First-principles data

According to r²SCAN, a (010)-oriented LaBiO2Se surface (P21/m) (4.1 Å film) has a calculated direct gap E_g,dir of 2.886 eV.
At the r²SCAN level, Se(As) in IrAsTe (P213) (1 in 8) shows a calculated largest energy gap near the Fermi level of 0.818 eV and a calculated HOMO-LUMO gap of 0.000 eV.
At the r²SCAN+rVV10 level, Ta(Sr) in tetragonal SrTiO3 (1 in 8) shows a calculated largest energy gap near the Fermi level of 2.668 eV and a calculated HOMO-LUMO gap of 0.000 eV. Experiment gives SrTiO3 (perovskite, I4/mcm) a band gap of 3.25 eV (single crystal, 8 K, time-gated photoluminescence).
At the PET-OMat-S (machine-learned potential) level, HgMoIr2 (P4/mmm) shows a volume per atom of 16.3 Å³/atom.
According to r²SCAN+D3(BJ), the (10-10) surface of HfN (P63/mmc) (10.8 Å film) has a DOS within ~0.2 eV of E_F of 0.358 states/eV per atom.
According to TASK, S(Cl) in a sheet of WO2Cl2 (25% S) (remark: doubtful) has an EA of 6.85 eV.
At the PBEsol level, Cl substituting for S (site 1 of 2) in Nb2S (C2/m) (1 in 12) shows a DOS within ~0.4 eV of E_F of 0.592 states/eV per atom.
At the PBEsol+DMFT level, Zn(As) in Mn4AlC2As (P-6m2) (1 in 4) shows a largest long-lived d-shell local moment in the paramagnetic state of 1.673 μB and a largest instantaneous d-shell moment m_inst of 2.472 μB.
At the r²SCAN level, NiSn4 (P4/nbm) (remark: doubtful: it relaxed to a cell whose proportions differ from the given one's by over 8%) shows a DOS within ~0.4 eV of E_F of 0.395 states/eV per atom.
According to r²SCAN, diamond (C) has a median optical transition energy of 11.79 eV.
At the r²SCAN-L level, ZrRhAs (F-43m) shows a calculated largest energy gap near the Fermi level of 1.359 eV and a calculated HOMO-LUMO gap of 1.359 eV.
At the r²SCAN-L level, P(Se) (next to 2 Pt and 1 Te) in Pt2SSe2Te (P21) (6.25% P) shows a net spin magnetic moment per cell of 1 μB and a highest spin magnetic moment among all atomic sites of 0.177 μB.
According to LDA, a (010)-oriented Ga3Al2N2Sb3 surface (Cm) (7.7 Å film) has a surface formation energy of 0.24 J/m2.
According to PET-OMAD-S (machine-learned potential), Mo2PtC (P-3m1) has a formation energy of -0.19 eV per atom.
According to SG4, a (10-10)-oriented BaAuO2 surface (R-3m) (10.9 Å film) has a DOS within ~0.2 eV of E_F of 1.550 states/eV per atom.
According to PBEsol, La6Co2Ni (P-31m) has a volume per atom of 29.3 Å³/atom.
At the vdW-DF3-opt1 level, PtAu (Cmmm) shows a DOS within ~0.2 eV of E_F of 0.586 states/eV per atom and an average v_F of 6.821 10⁵ m/s.
At the PBEsol level, a (11-20)-oriented Rb3OI surface (P63/mmc) (7.7 Å film) shows a surface formation energy of 0.11 J/m2.
According to r²SCAN, neutral H(i) in Hf5Sb3 (Fmmm) (32-atom cell, Hf-rich) has a defect formation energy of -0.66 eV.
According to SOGGA11, Lu5SbTeO12 (P1) (remark: doubtful: it includes the strain energy of another functional's geometry) has an enthalpy of mixing ΔH_mix from the R-3 end members Sb6TeO12 and Lu6TeO12 of 28.03 meV atom⁻¹.
According to PET-OMAD-S (machine-learned potential), a (010)-oriented WTi2VC4 surface (C2/m) (7.5 Å film) has a surface formation energy of 3.41 J/m2.
At the r²SCAN level, Ag(Cd) in Cs4CdZnPb2 (C2/m) (1 in 4) shows a net spin magnetic moment per cell of 1 μB and a highest spin magnetic moment among all atomic sites of 0.086 μB.
According to r²SCAN+SOC, neutral Mg(Al) (site 1 of 4) in Mg3LaAl8 (P3) (36-atom cell, from the pure elements) has a defect formation energy of 0.26 eV.
According to HSE06, a (11-20)-oriented CaRhSb2 surface (R3m) (8.5 Å film) has an EA of 3.78 eV.
According to LDA, a (001)-oriented Ag2ClF2 surface (Fddd) (9.5 Å film) (remark: doubtful: it includes the strain energy of another functional's geometry) has a surface formation energy of 0.29 J/m2.
According to PET-MAD-S 1.6 (machine-learned potential), a (100)-oriented Ag2InGaSe2Te2 surface (C2) (9.3 Å film) (remark: doubtful: the cells may differ in a second way, such as a distortion that only some of them made, so their differences needn't come from the stated change) has a surface formation energy of 0.46 J/m2.
According to LDA, O substituting for Cl in rock-salt KCl (Fm-3m) (6.25% O) has a calculated largest energy gap near the Fermi level of 3.596 eV and a calculated HOMO-LUMO gap of 0.000 eV. Experimentally, undoped KCl (Fm-3m) has a band gap of 8.7 eV.
According to r²SCAN, MgFe4Rh5 (P4/mmm) has a magnetic moment per atom of 1.81 Bohr magnetons per atom.
According to r²SCAN, AlPt5P (P4/mmm) has a cell length a of 3.917 Å, a cell length c of 6.833 Å, a density ρ of 16.37 g/cm^3, an average nearest-neighbor distance ⟨d_NN⟩ of 2.534 Å and a mean bond length at the Al site for 12-fold coordination of 2.771 Å. Experimentally, AlPt5P (P4/mmm) has a = 3.898, c = 6.806 Å (tetragonal 1-5-1 layered structure, 300 K, synchrotron powder XRD).
According to PBEsol, a (110)-oriented Hf5TaFe4 surface (P4/mmm) (4.4 Å film) has a WF of 4.07 eV.
At the r²SCAN+D4 level, a (11-20)-oriented In2AlN3 surface (P-3m1) (6.3 Å film) shows a surface formation energy of 1.93 J/m2.
According to MACE-MPA-0 (machine-learned potential), TaV3Pt8Ni4 (I222) has a formation energy of -0.45 eV per atom.